compound	symmetry	system	functional	remark	result	experiment
Ag4OS	P-43m, cubic	-	DFT (PBEsol)	-	lattice constant a 5.000 Å; density 6.371 g/cm³; mean distance to the nearest neighbour 2.090 Å	-
Cd2STe	R3m, rhombohedral	-	DFT-LDA	-	calculated band gap 0.00 eV	-
WMo3S8	Pmm2, orthorhombic	-	HSE06@PBE	-	calculated band gap 1.37 eV	-
Ru2PtAg	P3m1, trigonal	(0001)-plane biaxial strain: -3%	r2SCAN meta-GGA	-	density of states within about 0.4 eV of the Fermi level 0.632 states/eV per atom; mean in-plane stress, positive in tension -18.00 GPa	-
Fe2LuSi2	I4/mmm, tetragonal	-	DFT (PBEsol)	-	density of states within about 0.2 eV of the Fermi level 0.906 states/eV per atom; Drude plasma energy (mean over directions) 4.115 eV; Drude plasma energy (in the basal plane) 3.655 eV; Drude plasma energy (along c) 4.909 eV; resistivity times mean free path, ρλ (mean over directions) 10.12 10⁻¹⁶ Ω m²; resistivity times mean free path, ρλ (in the basal plane) 11.80 10⁻¹⁶ Ω m²	-
W3Mo5	C2/m, monoclinic	sheared by +6.75% between the [001] and [010] axes	DFT-LDA	-	density of states within about 0.2 eV of the Fermi level 0.567 states/eV per atom	-
Fe2CoNi	P2/m	-1.6% biaxial strain in the (100) plane	DFT (PBE)	-	volume 11.2 Å³/atom	-
Co2Pd	P-3m1, trigonal	-	DFT (PBE)	-	lattice constant a 2.629 Å; lattice constant c 6.301 Å; density 9.875 g/cm³; mean distance to the nearest neighbour 2.495 Å; shortest distance from Pd to its first shell of neighbours 2.629 Å; longest distance from Pd to its first shell of neighbours 2.676 Å	-
YScInN3	P3m1, trigonal	-	r2SCAN meta-GGA	-	electron effective mass 0.50 m_e	-
tetragonal PbTiO3	-	(100)-plane biaxial strain: +1.2%	PET-MAD-S 1.6 (machine-learned potential)	-	volume 13.3 Å³/atom	unstrained PbTiO3 (P4mm): volume 12.66 Å³/atom (90 K, diffraction)
In2AlN3	C2/m, monoclinic	-	r2SCAN meta-GGA	-	formation energy -0.24 eV/atom	-
Li2TaNbO6	R3, rhombohedral	-2.25% uniaxial deformation along [0001], cell otherwise fixed	HSE06@PBE	-	calculated smallest direct gap 5.610 eV	-
BaPbTiSnO6	P42/mmc	-0.8% uniaxial strain along [001]	DFT (PBE)	-	energy relative to the unstrained cell 0.639 meV/atom; uniaxial stress, positive in tension -1.713 GPa	-
CdTi2SnO6	R3, rhombohedral	sheared by +5.4% between the [0001] and [11-20] axes	DFT (PBEsol)	-	calculated smallest direct gap 1.830 eV	-
Co3Pt3Al2	Fmmm, orthorhombic	AFM, alternating (001) planes	DFT (PBEsol)	-	magnetic moment 0.00 μB/atom	-
NbWMo2S8	Imm2, orthorhombic	(010)-plane biaxial strain: -0.5%	vdW-DF	-	volume 20.0 Å³/atom	-
SiCN2H5BrCl2	Pmm2, orthorhombic	pressurized to 1.5 GPa	DFT-LDA	-	hole mass (harmonic mean over directions) 0.171 m_e	-
NaCuS	P4/nmm, tetragonal	-	GW (G0W0@PBEsol)	-	calculated band gap 0.93 eV	-
Co2Ni2Cu	R3m, rhombohedral	-	r2SCAN meta-GGA	doubtful: it includes the strain energy of another functional's geometry	formation energy 0.06 eV/atom	-
W2NbCN2	Pm, monoclinic	-	MACE-MPA-0 (machine-learned potential)	-	bulk modulus 294 GPa	-
IrPtNi2Si4	Pm, monoclinic	-	SevenNet-l3i5 (machine-learned potential)	-	volume 13.7 Å³/atom	-
Ga3AlO6	Cm	+1% biaxial strain in the (001) plane	GFN1-xTB (tight binding)	-	energy relative to the unstrained cell 1.761 meV/atom; mean in-plane stress, positive in tension 2.510 GPa	-
anti-Ruddlesden–Popper Ca4As2O	I4/mmm, tetragonal	-	DFT (PBE)	-	calculated smallest direct gap 1.427 eV	-
Mg4TeSSe2	Pm, monoclinic	-	DFT (PBEsol)	-	hole mass (harmonic mean over directions) 0.505 m_e	-
KLaHf2O6	Amm2, orthorhombic	pressurized to 8 GPa	PBE0@PBE	-	calculated band gap 6.04 eV	-
HgZn3Se2Te2	P3m1, trigonal	(0001)-plane biaxial strain: -3%	PBEsol+U	-	energy relative to the unstrained cell 14.65 meV/atom; mean in-plane stress, positive in tension -3.073 GPa	-
Cs2NiF6	Fm-3m	-	DFT (PBEsol)	-	formation energy -2.41 eV/atom	-
NbWMoSi6	Fmm2, orthorhombic	(001)-plane biaxial strain: +2.4%	r2SCAN meta-GGA	-	volume 14.3 Å³/atom	-
HfVSe4	Pc, monoclinic	-	MACE-MPA-0 (machine-learned potential)	without LO-TO splitting	highest zone-center phonon 202 cm-1	-
MgZnO2	Pmc21, orthorhombic	under uniaxial strain of -1% in the [100] direction	DFT (PBEsol)	-	lowest optical phonon at the zone centre (negative if imaginary) 93.53 cm⁻¹	-
YSc4AlN6	P4mm	+1% biaxial strain in the (001) plane	MACE-MPA-0 (machine-learned potential)	-	energy relative to the unstrained cell 2.397 meV/atom; mean in-plane stress, positive in tension 3.251 GPa	-
Hf4AgCu	C2/m, monoclinic	-	MACE-MPA-0 (machine-learned potential)	-	bulk modulus 127 GPa	-